## Cs2O8IBr (I-4m2)
MACE-MPA-0 (machine-learned potential) results
volume: 23.5 Å³ per atom

## Rb2PdH4 (P42/mnm)
r2SCAN meta-GGA results
volume: 21.0 Å³ per atom
measured: volume 20.60 Å³/atom (diffraction)